Simulation summary

zinc-blende InSb in F-43m / BLYP / elastic constant C33: 45.7 GPa / elastic constant C44: 23.3 GPa / elastic constant C66: 23.3 GPa [observed: C44 = 30.2 GPa (ZnS type, single crystal, adiabatic)]
rock-salt rubidium chloride / optB86b-vdW / elastic constant C33: 44.5 GPa / elastic constant C44: 4.3 GPa / elastic constant C66: 4.3 GPa [observed: C44 = 4.7 GPa (single crystal, 300 K)]
K2CaC2O6 in R-3m / vdW-DF-cx / elastic constant C33: 49.4 GPa / elastic constant C44: 12.0 GPa / elastic constant C66: 41.8 GPa
rock-salt europium(II) telluride / HSEsol / elastic constant C33: 95.5 GPa / elastic constant C44: 16.5 GPa / elastic constant C66: 16.5 GPa [observed: C44 = 16.3 GPa (single crystal, 77.6 K, ultrasonic velocities)]
post-perovskite calcium iridate / revPBE+D3 / elastic constant C33: 341 GPa / elastic constant C44: 63.6 GPa / elastic constant C66: 78.3 GPa
alpha-Sr3(PO4)2 in R-3m / vdW-DF-cx / elastic constant C33: 204 GPa / elastic constant C44: 48.2 GPa / elastic constant C66: 48.0 GPa
cubic perovskite potassium niobium oxide / DFT-HSE06 / elastic constant C33: 436 GPa / elastic constant C44: 106 GPa / elastic constant C66: 106 GPa [observed: C44 = 90 GPa (cubic, high-temperature cubic phase)]
cubic tantalum monocarbide / PBE+D3 / elastic constant C33: 780 GPa / elastic constant C44: 183 GPa / elastic constant C66: 183 GPa [observed: C44 = 190 GPa (B1, single crystal, neutron data)]
K in Im-3m / rVV10 / elastic constant C33: 4.7 GPa / elastic constant C44: 2.9 GPa / elastic constant C66: 2.9 GPa [observed: C44 = 1.88 GPa (single crystal, 298 K, adiabatic)]
B2 CoTi / DFT-HSE06 / elastic constant C33: 272 GPa / elastic constant C44: 116 GPa / elastic constant C66: 116 GPa [observed: C44 = 68 GPa (rectangular parallelepiped resonance)]
layered LiCoO2 in R-3m / vdW-DF-cx / elastic constant C33: 226 GPa / elastic constant C44: 68.0 GPa / elastic constant C66: 129 GPa
rutile-type cobalt difluoride / BEEF-vdW / elastic constant C33: 167 GPa / elastic constant C44: 33.1 GPa / elastic constant C66: 73.1 GPa